When a (100)-cut slab of WP (tungsten phosphide) (ca. 8 Å thick) is calculated with rSCAN, the work function is 5.1 eV. When the (100) surface plane of monoclinic ordered TiGe0.5Si1.5 [C2] (film thickness 8.5 Å) is calculated with PBE, the density of states within about 0.2 eV of the Fermi level is 0.503 states/eV per atom. When the (100) surface of Ga5As4Sb [Imm2] (8.2 Å film) is calculated with PBEsol, the ionization energy is 4.9 eV. We ran PBEsol on rhombohedral ordered Cd0.5Zn0.5Te0.25Se0.75 [R3m] and found that its electron effective mass is 0.06 electron masses. We ran r²SCAN+rVV10 on Sb substituting for S in PbS [P63mc] (1 in 18) (remark: doubtful) and found that its net spin moment of the cell is 0.205 μB and its largest spin moment on one atom is 0.033 μB. We ran PBE on the (11-20) surface plane of trigonal GaAlNAs [P3m1] (film thickness 7.2 Å) and found that its electron affinity is 4.5 eV. When the (11-20) surface plane of trigonal ordered Mg0.5Zn0.5S0.5Se0.5 [P3m1] (film thickness 4.0 Å) is calculated with HSE06@PBE, the ionization energy is 7.1 eV. We ran PBEsol on the (010) surface plane of orthorhombic RhPtO4 [Cmmm] (film thickness 12.8 Å) and found that its work function is 6.6 eV. We ran r²SCAN on rhombohedral ScAlInGaO6 [R3] and found that its volume is 11 Å³ per atom. When Ga2AlAs3 [P3m1] is calculated with HSE06, the calculated band gap is 1.4 eV. When a neutral S monovacancy (VS) (site 1 of 2) in monoclinic ordered CuInS1.5Se0.5 [C2] (supercell size: 32 atoms) is calculated with PBEsol, the mean outward shift of the defect site's first shell of neighbours is 0.090 Å and the largest shift of a host atom is 0.636 Å. When the (010) surface plane of orthorhombic Au2O3 (auric oxide) [Fdd2] (film thickness 9.6 Å) is calculated with LDA, the calculated smallest direct gap is 0.241 eV. When tetragonal LiPd2BiO4 [P4/nmm] is calculated with PBE0@PBE, the calculated band gap is 2.3 eV. When the (010) surface plane of orthorhombic TaGeSi [Fdd2] (film thickness 10.9 Å) is calculated with LDA, the density of states within about 0.2 eV of the Fermi level is 0.619 states/eV per atom. When the (010) surface of Al2PAs [Cm] (4.0 Å film) is calculated with HSE06+D4, the electron affinity is 3.5 eV. When a neutral O interstitial in Ti2MoSi6 [C222] (36-atom cell, from the pure elements) is calculated with r²SCAN, the formation energy is -0.4 eV. When the (001) surface plane of cubic Si2C (disilicon carbide) [Fd-3m] (film thickness 4.0 Å) is calculated with r²SCAN (remark: doubtful), the density of states within about 0.2 eV of the Fermi level is 0.313 states/eV per atom. We ran PBE0@PBE on a sheet of α-PtO2 [P-3m1] (2 layers) and found that its calculated band gap is 3.8 eV. In the lab, PtO2 (P-3m1) shows a band gap of 1.3 eV (film, optical). We ran AM05 on B20 AuBe and found that its density of states within about 0.2 eV of the Fermi level is 0.258 states/eV per atom. We ran PBE on cubic Cu5NiAl2 [Pn-3m] and found that its volume is 12 Å³ per atom. We ran RPBE on monoclinic Si8GeCSn6 [Cm] and found that its density of states within about 0.4 eV of the Fermi level is 0.210 states/eV per atom. We ran revPBE on a neutral Cd self-interstitial (Cd_i) in inverse spinel cadmium orthostannate [Imma] (supercell size: 28 atoms) and found that its largest spin moment on one atom is 0.000 μB. When a nanosheet of Hf2ZrSe6 is calculated with RPBE, the ionization energy is 5.4 eV. We ran SevenNet-0 (machine-learned potential) on Y-site Ca (CaY) in hexagonal La3Y [P63/mmc] (on 1 of 6 sublattice sites) and found that its substitution energy is 0.2 eV. When Au [Im-3m] is calculated with PBEsol, the volume is 17 Å³ per atom. Measurements on Au (Fm-3m) find a volume of 16.96 Å³/atom (diffraction). We ran PBE on the (110) surface plane of tetragonal SnPbS2 [P4/mmm] (film thickness 8.7 Å) (remark: doubtful: it includes the strain energy of another functional's geometry) and found that its surface energy is 0.2 J/m². We ran WC on neutral antisite S on the Se sublattice (SSe) in monoclinic CuGaSSe [Cc] (biaxially strained by +0.75% in the (001) plane (tetragonal {001}), cell of 32 atoms, relative to the elemental phases) (remark: doubtful: it includes the strain energy of another functional's geometry) and found that its formation energy is -0.1 eV. When Co3FeNi2P4 [Pm] is calculated with r²SCAN (remark: doubtful: it includes the strain energy of another functional's geometry), the formation energy is -0.4 eV per atom. We ran PET-OMat-S (machine-learned potential) on a neutral Ni vacancy in BaNi2P4 [I4/mmm] (28-atom cell, from the pure elements) and found that its formation energy is 1.6 eV. When a nanosheet of orthorhombic VOCl (vanadium(III) oxide chloride) [Pmmn] (2L) is calculated with r²SCAN, the ionization energy is 5.6 eV. When orthorhombic HfNb2MnP2 [Pmn21] is calculated with PBE, the density of states within about 0.4 eV of the Fermi level is 0.542 states/eV per atom, the spin polarisation near the Fermi level is 4.34 % and the largest spin moment on one atom is 2.329 μB. When a (11-20)-cut slab of ordered In0.5Ga0.5Sb (thickness of about 9 Å, with substitution of the outermost Sb by P) is calculated with HSE06@PBE, the calculated band gap is 1.6 eV.